Computed values

MgCd2S3 (space group P3m1), +3.6% biaxial strain in the (0001) plane / HSE06@PBE / calculated min. direct gap: 2.332 eV
K2AgSbO4 (space group I-4) / vdW-DF3-opt2 / calculated min. direct gap: 0.685 eV
delafossite copper gallium oxide, -0.8% uniaxial deformation along [0001] / hybrid DFT (HSE06) / calculated min. direct gap: 3.893 eV [observed: unstrained CuGaO2 (Pna21): band gap 1.47 eV (powder, diffuse reflectance absorption edge)]
Mg3Cd3Se2Te4 (space group P3m1), -0.5% biaxial strain parallel to (0001) / GW (G₀W₀@r²SCAN) / calculated min. direct gap: 2.027 eV
monoclinic aluminum niobate / SCAN / calculated min. direct gap: 4.239 eV
Ba3Lu4O9 (space group R3) / r²SCAN+D3(BJ)-ATM / calculated min. direct gap: 3.947 eV [observed: band gap 5.64 eV (powder, diffuse reflectance)]
cadmium sulfate (CdSO4) (space group Cmcm) / hybrid DFT (HSE06) / calculated min. direct gap: 5.421 eV
scandium indium aluminum nitride Sc2InAlN4 (space group R-3m) / DFT (r2SCAN) / calculated min. direct gap: 2.514 eV
rubidium silver telluride RbAg3Te2 (space group P-3m1), (0001) biaxial strain, ε_∥ = +1.6%, ε_⊥ = 0 / hybrid DFT (HSE06) / calculated min. direct gap: 2.825 eV
Na2LaScSeS3 (space group Pm) / PBE0 / calculated min. direct gap: 3.550 eV
thortveitite (Sc2Si2O7) (space group C2/m), +2.4% biaxial strain in the (001) plane, other dimensions held / hybrid DFT (HSE06) / calculated min. direct gap: 6.369 eV
SrHfO3 (space group Cmcm), +3% biaxial strain in the (010) plane / hybrid DFT (HSE06) / calculated min. direct gap: 5.293 eV [observed: SrHfO3 (Pnma): band gap 6.1 eV (film, spectroscopic ellipsometry)]
strontium calcium zirconium oxide SrCaZr2O6 (space group Pmc21) / hybrid DFT (HSE06) / calculated min. direct gap: 5.553 eV
tin silicide SnSi2 (space group C2/m) / evGW0@r²SCAN / calculated min. direct gap: 1.092 eV
MgCdSTe (space group R3m), +2% biaxial strain parallel to (0001) / hybrid DFT (HSE06) / calculated min. direct gap: 1.702 eV
MgZn3S4 (space group C2/m), on the lattice of MgCd3S4 / hybrid DFT (HSE06) / calculated min. direct gap: 2.401 eV [observed: Zn0.75Mg0.25S (alloy, P63mc): band gap 3.95 eV (film, 300 K, optical transmission)]
gallium aluminum nitride GaAl2N3 (space group Immm), +1.5% biaxial strain parallel to (010) / GW (G₀W₀@r²SCAN) / calculated min. direct gap: 4.195 eV [observed: GaAl2N3 (alloy, P63mc): band gap 4.87 eV (film, optical transmittance and reflectance)]
GaAl4As3P2 (space group R3m) / hybrid DFT (HSE06) / calculated min. direct gap: 2.308 eV / hole eff. mass (directional harmonic avg.): 0.285 mₑ
3R-tungsten disulfide (space group R3m), +1.2% uniaxial deformation along [11-20] / HSE06+D3(BJ) / calculated min. direct gap: 2.290 eV [observed: unstrained WS2 (3R, R3m): smallest direct gap 2.06 eV (77 K, A exciton transition energy, exciton binding not added)]
1T-HfSe2 (space group P-3m1), +4.5% shear strain between [1-100] and [0001] / mBEEF / calculated min. direct gap: 1.755 eV [observed: unstrained HfSe2 (1T, P-3m1): smallest direct gap 2.02 eV (reflectivity)]
InAlN2 (space group R3m) / hybrid DFT (HSE06) / calculated min. direct gap: 1.939 eV [observed: Al0.5In0.5N (alloy, wurtzite, P63mc): optical gap 2.56 eV (film, sputtered on sapphire, degenerate n-type 10^20-10^21 cm-3, Burstein-Moss shifted)]
barium calcium sulfide BaCaS2 (space group P63/mmc) / DFT (r2SCAN) / calculated min. direct gap: 3.045 eV
barium hexafluoropalladate (BaPdF6) (space group Fm-3m) / DFT (LDA) / calculated min. direct gap: 2.093 eV
vanadyl arsenate (VAsO5) (space group P4/nmm), lattice parameters set to VPO5 values / GW (G₀W₀@HSE06) / calculated min. direct gap: 4.922 eV